DFT results

r2SCAN meta-GGA predicts that Rh3Sn (space group No. 139) ((100) biaxial strain, ε = -3%) has a lattice constant c of 7.365 Å, a density of 12.07 g/cm³, a mean distance to the nearest neighbour of 2.667 Å, a shortest distance from Sn to its first shell of neighbours of 2.662 Å, a longest distance from Sn to its first shell of neighbours of 2.828 Å and a strain normal to the (100) plane of 3.439 %. r2SCAN+D3(BJ) predicts that 2H-Se2W (+1.5% uniaxial strain parallel to [11-20]) has a lattice constant c of 13.04 Å, a density of 9.124 g/cm³, a mean distance to the nearest neighbour of 2.526 Å, a shortest distance from Se to its first shell of neighbours of 2.526 Å, a longest distance from Se to its first shell of neighbours of 2.538 Å and a mean transverse strain of -0.280 %. When unstrained Se2W (2H, P63/mmc) is measured, a = 3.282, c = 12.937 Å. When unstrained Se2W (hexagonal, P63/mmc) is measured, the density is 9.2 g/cm³ (298 K). HSE06 hybrid DFT predicts that As5BGa4 (space group No. 119) (+1% uniaxial strain parallel to [100]) has a lattice constant c of 27.83 Å, a density of 5.250 g/cm³, a mean distance to the nearest neighbour of 2.369 Å, a shortest distance from B to its first shell of neighbours of 2.229 Å, a longest distance from B to its first shell of neighbours of 2.245 Å and a mean transverse strain of -0.204 %. r2SCAN meta-GGA gives As2NiPdZn2 (space group No. 115) (+1.5% uniaxial strain parallel to [100]) a lattice constant c of 5.973 Å, a density of 7.651 g/cm³, a mean distance to the nearest neighbour of 2.451 Å, a shortest distance from Ni to its first shell of neighbours of 2.409 Å and a longest distance from Ni to its first shell of neighbours of 2.452 Å. r2SCAN meta-GGA gives Hg3STe3Zn (space group No. 160) ((11-20) biaxial strain, ε = -1.2%) a lattice constant c of 10.75 Å, a density of 7.320 g/cm³, a mean distance to the nearest neighbour of 2.567 Å, a shortest distance from S to its first shell of neighbours of 2.318 Å, a longest distance from S to its first shell of neighbours of 2.928 Å and a strain normal to the (11-20) plane of 1.025 %. r2SCAN meta-GGA gives TiPdGe (space group P-62m) (+1% uniaxial strain along [11-20]) a lattice constant c of 3.695 Å, a density of 8.057 g/cm³, a mean distance to the nearest neighbour of 2.563 Å, a shortest distance from Ge to its first shell of neighbours of 2.479 Å, a longest distance from Ge to its first shell of neighbours of 2.737 Å and a mean transverse strain of -0.352 %. In experiments on unstrained TiPdGe (P-62m), a = 6.603, c = 3.7 Å (X-ray diffraction). r2SCAN+rVV10 gives hexagonal BN (-1.5% uniaxial strain parallel to [1-100]) (remark: doubtful) a lattice constant c of 6.527 Å. As measured, unstrained BN (hexagonal, P63/mmc) has a = 2.5, c = 6.65 Å. r2SCAN meta-GGA predicts that La4O12Ti3 (space group No. 148) ((11-20) biaxial strain, ε = +1.2%) has a lattice constant c of 26.53 Å, a density of 6.224 g/cm³, a mean distance to the nearest neighbour of 2.022 Å, a shortest distance from Ti to its first shell of neighbours of 1.864 Å, a longest distance from Ti to its first shell of neighbours of 2.127 Å and a strain normal to the (11-20) plane of -0.838 %. When unstrained La4O12Ti3 (R-3) is measured, a = 5.561, c = 26.24 Å (neutron powder diffraction refinement).